Compound  Space group  System  Method  Remark  Result  expt.
CGeSn2  R3m  -  LDA  -  ΔHf 0.7 eV/atom  -
ordered Sn0.25Si0.25Ge0.5O2  P2/m  -  PBE  -  mean atomic volume 10 Å³ per atom  -
ordered MoSe1.25S0.75  Cm  tungsten-for-molybdenum substitution (W_Mo) (site 2 of 4), on 1 of 8 sublattice sites  GFN1-xTB (tight binding)  doubtful: it relaxed to a cell whose proportions differ from the given one's by over 8%  theoretical widest DOS gap near the Fermi level EF 1.001 eV; theoretical HOMO-LUMO gap 1.001 eV  -
Al6S2SeTe3  -  nanosheet  PBEsol  -  average in-plane Young's modulus of the sheet 64.81 N/m  -
rutile O2V(001)  -  5.6 Å slab  revPBE  doubtful: it includes the strain energy of another functional's geometry  specific surface energy 0.8 J m-2  -
ordered Si0.5Ge0.5O2  C222_1  -  PBE  -  highest zone-center phonon frequency of the computed cell 1078 1/cm; mixing energy relative to GeO2 and SiO2 in the P41212 structure 15.12 meV/atom  -
LaOSbZn  -  slab cut parallel to the (100) plane, thickness ≈ 8 Å, indices referred to the ordered cell  PBEsol  -  E_vac − E_CBM 2.5 eV  -
SrCaFe4As4  Cmmm  -  PBE  -  mean Ca–neighbor distance (22 nearest neighbors) 3.500 Å  -
CsCuO2  Cmcm  -  B3LYP  -  theoretical HOMO-LUMO gap 3.170 eV  -
ordered Hg0.4Zn0.6S0.8Se0.2(11-20)  R3m  5.9 Å slab  PBEsol  -  ionization potential (IP) 6.0 eV  -
SeSn3Te2(10-10)  P-3m1  7.6 Å slab  r²SCAN  -  ionization potential (IP) 5.0 eV  -
2H-AlP(11-20)  -  9.6 Å slab  LDA  -  ionization potential (IP) 5.9 eV  -
C3Mo2Nb2Ta2(001)  C2/m  20.9 Å slab  PBEsol  -  specific surface energy 2.6 J m-2  -
AlAs4In2Sc(11-20)  P3m1  10.6 Å slab  PBEsol  -  avg. NN distance rNN 2.543 Å; separation of the film's two opposite outermost atomic planes 9.071 Å; min. internuclear distance 2.404 Å  -
NaLiAl2S4  P3m1  (11-20) surface, 7.7 Å film  PBE  -  specific surface energy 0.1 J m-2  -
zinc-blende CdSe  F-43m  (110) surface, 10.8 Å film  PBE  -  E_vac − E_CBM 4.5 eV  CdSe (P63mc): electron affinity = 4.87 eV (photoemission ionisation energy minus band gap)
orthorhombic GaLaO3(100)  -  11.0 Å slab  PET-MAD-S 1.6 (machine-learned potential)  -  specific surface energy 1.3 J m-2  -
BaO6SnSrTi  Pmmm  -  rSCAN  -  reciprocal of the direction-averaged inverse hole effective mass 1.143 m_e  -
ordered Hf0.5Ti0.5O2(100)  Pmn2_1  5.8 Å slab  PBEsol  -  avg. NN distance rNN 1.834 Å; separation of the film's two opposite outermost atomic planes 5.150 Å; min. internuclear distance 1.799 Å  -
CuSbSr  P6_3/mmc  germanium-for-antimony substitution (Ge_Sb), on 1 of 8 sublattice sites  r²SCAN  -  density of states within about 0.4 eV of the Fermi energy 0.126 states/eV per atom  -
FeSb2  Pnnm  (010) surface, 9.8 Å film  PBE  -  total magnetic moment per atom 0.5 μB per atom  -
LaSb2  Cmce  (110) surface, 4.5 Å film  PBE  -  workfunction 4.2 eV  -
NbS4W  Pm  nanosheet, 1 layer thick  rev-vdW-DF2  -  density of states within about 0.2 eV of the Fermi energy 0.469 states/eV per atom  -
Al2Si2Sr(11-20)  P-3m1  8.4 Å slab  PBE+D4  -  E_vac − E_CBM 3.2 eV  -